First-principles data

[PET-OMAD-S (machine-learned potential)] GeYSb3Te7 (P3m1) (remark: doubtful: it includes the strain energy of another functional's geometry): formation energy per atom = -0.4 eV/atom
[LDA] MoP2 (C2/m): DOS within ~0.2 eV of EF = 0.251 states/eV per atom
[GGA-PBEsol] TaWReP3 (Cm): DOS within ~0.2 eV of EF = 0.395 states/eV per atom
[WC] As2Ga3InN2 (Pm, No. 6), -0.5% uniaxial strain along [010]: DOS within ~0.2 eV of EF = 0.120 states/eV per atom, energy difference ΔE with respect to the unstrained lattice = 0.137 meV per atom, uniaxial stress σ (positive in tension) = -0.548 GPa
[GGA-PBE] stannite-type Cu2GeSe4Zn, at 6 GPa: lattice parameter along the a axis = 5.504 angstrom, lattice parameter c = 11.01 angstrom, density ρ = 5.786 g cm⁻³, mean nearest-neighbour (NN) spacing = 2.367 angstrom, shortest Zn nearest-neighbour distance = 2.438 angstrom, largest Zn–ligand distance in the first coordination shell = 2.438 angstrom [measured: Cu2GeSe4Zn (I-42m) at ambient pressure: a = 5.606 Å (reported as stannite, Cu/Zn disorder likely, X-ray diffraction); Cu2GeSe4Zn (tetragonal stannite, I-42m) at ambient pressure: density = 5.5 g/cm³ (observed)]
[PBE0@PBE] Mo2SSe3, two-dimensional (2D) nanosheet, +1.5% biaxial strain in its plane: theoretical Eg = 2.5 eV
[GGA-PBEsol] zirconium molybdenum nitride (Zr3MoN4) (Cmmm, No. 65), at 6 GPa: lattice parameter along the a axis = 6.254 angstrom, lattice parameter b = 8.913 angstrom, lattice parameter c = 3.172 angstrom, density ρ = 7.996 g cm⁻³, mean nearest-neighbour (NN) spacing = 2.221 angstrom, shortest Zr nearest-neighbour distance = 2.213 angstrom
[optB88-vdW] Hf-Co-Ga compound HfCoGa (P-62m, No. 189), -4.5% biaxial strain in the (10-10) plane, other dimensions held: DOS within ~0.2 eV of EF = 0.655 states/eV per atom, energy difference ΔE with respect to the unstrained lattice = 79.89 meV per atom, average of the two in-plane principal stresses (tension taken as positive) = -21.05 GPa
[r²SCAN] magnesium zinc oxide (MgZn4O5) (C2/m, No. 12), +2.25% uniaxial strain along [001], other dimensions held: energy difference ΔE with respect to the unstrained lattice = 4.887 meV per atom, uniaxial stress σ (positive in tension) = 7.153 GPa
[PW91] hexagonal SZn, +2.4% uniaxial strain along [11-20]: V/N = 20 Å^3/atom [measured: unstrained SZn (P63mc): volume = 19.81 Å³/atom (diffraction)]
[GGA-PBEsol] magnesium gallium scandium oxide (MgGaScO4) (Imma, No. 74): density ρ = 4.308 g cm⁻³, mean nearest-neighbour (NN) spacing = 2.007 angstrom, lattice parameter along the a axis = 5.996 angstrom, lattice parameter b = 6.124 angstrom, lattice parameter c = 8.524 angstrom, mean distance d_avg of the 6 nearest atoms from the Sc site = 2.092 angstrom
[GGA-PBEsol] WC-type MoP, +2.4% biaxial strain in the (0001) plane, other dimensions held: DOS within ~0.2 eV of EF = 0.443 states/eV per atom, mean carrier speed at the Fermi energy = 5.634 10⁵ m/s, energy difference ΔE with respect to the unstrained lattice = 23.36 meV per atom, average of the two in-plane principal stresses (tension taken as positive) = 10.66 GPa
[SevenNet-0 (machine-learned potential)] calcium aluminum zirconium selenide (CaAl2ZrSe6) (I-42m, No. 121): formation energy per atom = -0.9 eV/atom
[revPBE] barium titanium germanide (BaTiGe) (P4/nmm, No. 129), -0.8% biaxial strain in the (001) plane: DOS within ~0.2 eV of EF = 1.215 states/eV per atom
[LDA] hafnium titanium boride (HfTiB2) (Pmn2_1, No. 31): DOS within ~0.2 eV of EF = 0.534 states/eV per atom
[PBE+U] scandium vanadium niobium oxide (ScVNbO6) (P-1, No. 2): total magnetic moment per atom = 0.1 μB per atom
[MACE-MPA-0 (machine-learned potential)] GeIr6Si2 (P-62m, No. 189): lowest zone-center optical phonon frequency (negative if imaginary) = -39.75 cm⁻¹
[r²SCAN] tin chromium manganese oxide (SnCrMnO4) (P2_12_12_1, No. 19): total magnetic moment per atom = 0.0 μB per atom
[SevenNet-l3i5 (machine-learned potential)] GeIrRuSi (P4mm, No. 99), +1% biaxial strain in the (001) plane: lowest zone-center optical phonon frequency (negative if imaginary) = -34.99 cm⁻¹
[LDA] Al2AsGa2Sb3 (R3m, No. 160), -2.25% uniaxial strain along [0001], other dimensions held: theoretical smallest direct gap = 0.427 eV
[MACE-MPA-0 (machine-learned potential)] Sr2RuZrO6 (P4/mmm) (remark: without LO-TO splitting): maximum zone-center phonon frequency (no LO-TO splitting) = 713 cm⁻¹
[LDA] calcium titanium manganese oxide (Ca2TiMnO6) (P4/mmm, No. 123), at 8 GPa (remark: not the ground state): lattice parameter along the a axis = 3.711 angstrom, lattice parameter c = 7.368 angstrom, density ρ = 4.566 g cm⁻³, mean nearest-neighbour (NN) spacing = 1.981 angstrom, shortest O nearest-neighbour distance = 1.795 angstrom, largest O–ligand distance in the first coordination shell = 1.889 angstrom
[PBE0@PBE] beta-Si3N4 (P63/m), -0.5% biaxial strain in the (10-10) plane: theoretical smallest direct gap = 6.777 eV [measured: unstrained Si3N4 (cubic spinel, Fd-3m): band gap = 4.8 eV (powder, soft X-ray absorption and emission spectroscopy)]
[GGA-PBE] HfS2Se2Sn, two-dimensional (2D) nanosheet, -2% uniaxial strain in its plane, at right angles to a shortest lattice vector (remark: doubtful): E_vac − EF = 6.2 eV